Simulation summary

Calculations on a (100) thin film of titanium monoselenide (TiSe) (approximately 10 Å thick) with DFT-PBE yield a density of states within about 0.2 eV of the Fermi level of 0.797 states/eV per atom.
With DFT (LDA), we obtain for CuAl2-type chromium diantimonide a density of states within about 0.2 eV of the Fermi level of 0.659 states/eV per atom, a spin polarisation near the Fermi level of 23.85 % and a largest spin moment on one atom of 2.011 μB. Experimentally, CrSb2 (marcasite, Pnnm) has an ordered moment of 1.94 μB (for Cr, neutron diffraction).
Calculations on the (10$\bar{1}$1) facet of hexagonal GST124 (11.2 Å thick) with DFT-r2SCAN yield a density of states within about 0.2 eV of the Fermi level of 0.340 states/eV per atom.
With DFT-PBEsol, we obtain for a (100) thin film of As1 Nb1 Si1 (approximately 10 Å thick) a density of states within about 0.2 eV of the Fermi level of 0.415 states/eV per atom.